Compound & Symmetry & System & Functional & Remark & Result & measured \\
\hline
WS$_{2}$ (tungsten disulfide) & #194 & (0001) biaxial strain, ε = +4.5% & PBE+D3(BJ) & - & lattice constant a 3.296 Å; lattice constant c 11.96 Å; density 7.318 g/cm³; mean distance to the nearest neighbour 2.440 Å; shortest distance from W to its first shell of neighbours 2.440 Å; longest distance from W to its first shell of neighbours 2.440 Å & unstrained WS2 (tungstenite, P63/mmc): a = 3.18 Å; unstrained WS2 (tungstenite, hexagonal, P63/mmc): density = 7.5 g/cm³ (283 K) \\
rock-salt SnAs & Fm-3m & - & PET-OMAD-S (machine-learned potential) & - & longitudinal speed of sound in a polycrystal 3.962 km/s; transverse speed of sound in a polycrystal 2.062 km/s; elastic Debye temperature 240.6 K & Debye temperature = 235 K (calorimetric) \\
HfVO$_{4}$ & #14 & +1.6% axial strain along [010] at fixed cross-section & PBEsol & doubtful & energy relative to the unstrained cell 2.382 meV/atom & - \\
W$_{2}$Mg$_{3}$ & #69 & with the lattice vectors of W$_{2}$Al$_{3}$ & PBE & - & calculated band gap 0.00 eV & - \\
MgZn$_{4}$O$_{5}$ & #156 & P3m1-type order, 10% pairs of dissimilar atoms & r²SCAN & - & energy relative to the P3m1 order with 20% unlike pairs 1.129 meV/atom & - \\
Ga2AlAs3 & P3m1 & - & PBEsol & - & energy of formation -0.35 eV/atom & - \\
CuMnP & #129 & +2.4% [100] uniaxial strain & PBE & - & net moment 0.00 μB/atom & - \\
Ba$_{2}$SnTiO$_{6}$ & #225 & - & PBE & doubtful: it includes the strain energy of another functional's geometry & energy of formation -2.56 eV/atom & - \\
Ti$_{2}$AuCu & #99 & - & PBEsol & - & volume 15.1 Å³/atom & - \\
NiGa$_{2}$Se$_{4}$ & #121 & biaxially strained by +1% in the (001) plane, cell otherwise fixed & PBE & - & net moment 0.28 μB/atom & - \\
SnS & Pnma & +2% uniaxial strain along [001], other dimensions held & PBEsol & - & mean distance to the nearest neighbour 2.637 Å; shortest distance from Sn to its first shell of neighbours 2.637 Å; longest distance from Sn to its first shell of neighbours 2.671 Å & - \\
ZrTi$_{6}$PtSi$_{8}$ & #6 & at 7.5 GPa & r²SCAN & - & longest distance from Pt to its first shell of neighbours 2.776 Å; change in volume -4.538 % & - \\
cubic boron nitride & - & (111) biaxial strain, ε = +1.5% & PBE & - & lowest optical phonon at the zone centre (negative if imaginary) 977.6 cm⁻¹; mean electronic relative permittivity 4.647; long-wavelength refractive index (mean over directions) 2.156; birefringence (extraordinary less ordinary index) -0.026 & unstrained BN (hexagonal layered (hBN), P63/mmc): size of the birefringence = 0.9 (single crystal, at 250 nm, optically negative, imaging spectroscopic ellipsometry); unstrained BN (zincblende, F-43m): electronic permittivity = 4.46 (300 K), refractive index = 2.117 (visible range) \\
BiSbSe$_{3}$ & #8 & - & PET-OMat-S+D3(BJ) (machine-learned potential) & - & lowest optical phonon at the zone centre (negative if imaginary) 29.66 cm⁻¹ & - \\
HfPtS4 & P2/m & - & PET-MAD-S 1.6+D3(BJ) (machine-learned potential) & - & shear modulus (Hill average) 24.59 GPa; Young's modulus (Hill average) 61.19 GPa; Poisson's ratio (Hill average) 0.244 & - \\
anti-Ruddlesden-Popper Ca$_{4}$Sb$_{2}$O & - & - & PET-OMAD-S (machine-learned potential) & without LO-TO splitting & top optical phonon 346 cm-1 & - \\
K$_{2}$TaNbO$_{6}$ & #38 & - & PBEsol & doubtful & hole mass (harmonic mean over directions) 1.501 m_e & - \\
Sn4S5Se2Te & Cm & - & PET-MAD-S 1.6 (machine-learned potential) & without LO-TO splitting & top optical phonon 308 cm-1 & - \\
ZnIn$_{2}$O$_{4}$ (zinc indate) & #62 & +1.2% [100] uniaxial strain & PBEsol & - & mean electron mass 0.22 m_e & - \\
NbW$_{3}$CN$_{3}$ & #156 & - & PET-OMat-S (machine-learned potential) & - & shear modulus (Hill average) 164.6 GPa; Young's modulus (Hill average) 425.9 GPa; elastic constant C11 604.1 GPa; elastic constant C12 197.8 GPa; elastic constant C13 209.3 GPa; elastic constant C33 657.4 GPa & - \\
Co$_{8}$Si$_{3}$Ge & #6 & -3% axial strain along [010] at fixed cross-section & PBEsol & - & net moment 0.11 μB/atom & - \\
Cs2SnI6 & Fm-3m & -2% uniaxial strain along [111] & PET-OMat-S (machine-learned potential) & - & energy relative to the unstrained cell 0.691 meV/atom; uniaxial stress, positive in tension -0.242 GPa & - \\
AgInSb$_{2}$ & #12 & - & r²SCAN & - & volume 25.4 Å³/atom & - \\
Ag$_{3}$Al$_{5}$ & #123 & (001) biaxial strain, ε = +1% & PBEsol & - & volume 16.6 Å³/atom & - \\